{"compound": "RhRuAl2", "space_group": "#123", "method": "PET-OMat-S (machine-learned potential)", "lowest zone-center optical phonon frequency (negative if imaginary) [cm^-1]": 148.3}
{"compound": "W6Mo", "space_group": "#148", "system": "under biaxial strain of +1.5% in the (0001) plane", "method": "MACE-MPA-0 (machine-learned potential)", "energy difference ΔE with respect to the unstrained lattice [meV per atom]": 11.43, "mean in-plane stress (negative in compression) [GPa]": 7.452}
{"compound": "Ba2BiTaO6", "space_group": "#25", "system": "in the Pb2BiTaO6 lattice", "method": "rev-vdW-DF2", "effective mass of electrons [m₀]": 0.97}
{"compound": "HfZrO4", "space_group": "#88", "system": "+2.4% uniaxial strain parallel to [001]", "method": "DFT (PBEsol)", "mean strain normal to the load axis [%]": -0.246}
{"compound": "ZrTi2Si2Ge", "space_group": "#65", "method": "DFT (PBE)", "average volume per atom [Å³/atom]": 16.3}
{"compound": "HfTiB2", "space_group": "#26", "system": "-1% uniaxial strain parallel to [100]", "method": "DFT (PBEsol)", "cell parameter a [angstrom]": 3.089, "b-axis lattice constant [angstrom]": 4.740, "cell length c [angstrom]": 6.288, "density ρ [g/cm³]": 8.947, "average nearest-neighbor distance [angstrom]": 2.107, "min. B–1NN distance [angstrom]": 1.820}
{"compound": "As2Se3", "space_group": "#12", "system": "uniaxial strain ∥ [001]: +2%, transverse dimensions constant", "method": "PBE+D3(BJ)", "remark": "doubtful: the k-points may have missed a band edge, or a crossing of bands", "hole effective mass (harmonic mean over directions) [m₀]": 0.271}
{"compound": "MnGa2S4", "space_group": "#82", "system": "FM spin arrangement", "measured": "MnGa2S4 (C2/c): volume 20.77 Å³/atom (diffraction)", "method": "DFT (PBEsol)", "average volume per atom [Å³/atom]": 21.2}
{"compound": "CoCu2Ni", "space_group": "#156", "method": "DFT-LDA", "theoretical VBM–CBM gap [eV]": 0.00}
{"compound": "HfSe2", "system": "2D sheet", "method": "DFT (PBE)", "EA [eV]": 4.94}
{"compound": "HgZnSe2", "space_group": "#156", "system": "under biaxial strain of +1.6% in the (10-10) plane, other dimensions fixed", "method": "DFT (r2SCAN)", "average nearest-neighbor distance [angstrom]": 2.537, "min. Se–1NN distance [angstrom]": 2.476, "maximum first-shell bond length around selenium [angstrom]": 2.678}
{"compound": "MoAsI", "space_group": "#160", "system": "+2% uniaxial strain parallel to [1-100]", "method": "PBE+D3(BJ)", "average volume per atom [Å³/atom]": 21.5}
{"compound": "AuCu2I3", "space_group": "P3m1", "system": "+1.2% uniaxial strain along [11-20]", "method": "GLLB-SC", "effective mass of electrons [m₀]": 0.14}
{"compound": "TiN", "system": "at p = 3 GPa", "measured": "TiN (rock-salt (B1), Fm-3m) at ambient pressure: band gap 0 eV (a metal, no gap)", "method": "DFT (PBEsol)", "theoretical VBM–CBM gap [eV]": 0.00}
{"compound": "CrNbCN", "space_group": "#160", "method": "SCAN", "magnetization M [Bohr magnetons per atom]": 0.50}
{"compound": "GaInAs2", "space_group": "#12", "system": "in the GaInSb2 lattice", "method": "DFT (PBE)", "density of states N(E) averaged over approximately E_F ± 0.2 eV [states/eV per atom]": 0.454, "mean Fermi speed [10⁵ m/s]": 7.262}